| crystal | symmetry | functional | r2SCAN gap without the coupling [eV] | measured |
|---|---|---|---|---|
| NaAuP₂ | C2/c | r²SCAN | 0.29 | - |
| KNa₂MgH₅ | Immm | r²SCAN | 3.46 | - |
| wurtzite zinc oxide | - | r²SCAN | 1.24 | band gap 3.4 eV (0 K) |
| C10H6N8 | P21/c | r²SCAN | 1.47 | - |
| RbSb₂S₄ | P1̄ | r²SCAN | 1.44 | - |
| Cs₃AgSe | P2₁/m | r²SCAN | 0.12 | - |
| Al3O4F | Cc | r²SCAN | 6.36 | - |
| Fr₂PdI₂Cl₄ | I4/mmm | r²SCAN | 0.97 | - |
| SrAu₂SnS₄ | I222 | r²SCAN | 1.09 | - |
| As₂Se₃ (arsenic triselenide) | Pnma | r²SCAN | 0.91 | As2Se3 (amorphous): optical gap 1.8 eV (300 K, optical absorption) |
| YBiSn₂O₇ | Imma | r²SCAN | 3.49 | - |
| Zr₃Ni₃As₄ | I4̄3d | r²SCAN | 0.90 | - |
| Sr₃O(CO₄) | I4/mcm | r²SCAN | 5.47 | - |
| SrBiS₂F | P4/nmm | r²SCAN | 1.02 | optical gap 1.07 eV (at an unstated temperature, by optical absorption, on a powder) |
| C₁₄H₂₆Cl₄Hg₂N₂O₄P₂S₂ | P1̄ | r²SCAN | 2.54 | - |
| C₈HKN₄O₂ | P2₁/c | r²SCAN | 1.58 | - |
| Ba₂TeF₂ | I4/mmm | r²SCAN | 2.72 | - |
| Lu2Zr2O7 | C2/m | r²SCAN | 4.64 | - |
| Cs₃AuGe₄ | Pmmn | r²SCAN | 1.10 | - |
| C₅H₆FN₃O₃ | P2₁/m | r²SCAN | 3.53 | - |
| Cs₄KBr₅ | I4/mmm | r²SCAN | 4.90 | - |
| PbTiSiO5 | C2/c | r²SCAN | 2.30 | - |
| Rb₂LiPSe₄ | Fddd | r²SCAN | 2.06 | - |
| YInSe₃ | R3m | r²SCAN | 1.09 | - |